First-principles data

| Formula | Space group | System | Functional | Calculated energy gap [eV] | measured |
|---|---|---|---|---|---|
| Ca$_{4}$CoSe$_{5}$ | #166 | - | HSE06 hybrid DFT | 2.41 | - |
| Ag$_{2}$CdGeSe$_{3}$Te | #8 | - | optB88-vdW | 0.00 | - |
| Hf2N2Se | P63/mmc | -0.8% biaxial strain in the (0001) plane | HSE06 hybrid DFT | 1.44 | - |
| Ta$_{8}$Co | #139 | -3% biaxial strain parallel to (001), zero out-of-plane strain | r2SCAN+rVV10 | 0.00 | - |
| InGaO$_{3}$ | #169 | -2% axial strain in the [0001] direction | HSEsol | 3.55 | unstrained InGaO3 (β-Ga2O3 type, C2/m): band gap = 3.3 eV (approximate) |
| BaPd2Sb2 | I4/mmm | +3.6% uniaxial strain along [100], other dimensions held | DFT (PBEsol) | 0.00 | - |
| TlCoCl$_{3}$ | #194 | magnetic configuration: parallel | DFT-LDA | 0.00 | - |
| alpha-BeCl$_{2}$ | - | - | HSE06@PBE | 7.86 | - |
| ordered In$_{0.75}$Al$_{0.25}$P$_{0.5}$As$_{0.5}$ | #156 | - | HSE06 hybrid DFT | 1.17 | - |
| Bi$_{2}$TeO$_{6}$ | #64 | - | SG4 | 1.36 | - |
| AgAu$_{2}$Pb | #36 | -0.75% equibiaxial strain in (100) | HSE06 hybrid DFT | 0.00 | - |
| Zr5SnN8 | F-43m | - | r2SCAN meta-GGA | 1.42 | - |
| CrMo$_{2}$C$_{2}$ | #166 | using the VMo$_{2}$C$_{2}$ cell parameters | HISS | 0.00 | - |
| Sn$_{2}$Zn$_{3}$Se$_{2}$Te$_{3}$ | #12 | - | HSE06 hybrid DFT | 0.00 | - |
| BaTiS4 | C2/c | -1% biaxial strain in the (100) plane | HSE06 hybrid DFT | 2.29 | - |
| Mo$_{2}$GaC | #166 | - | HSE06 hybrid DFT | 0.00 | Mo2GaC (P63/mmc): band gap = 0 eV (a metal, no gap) |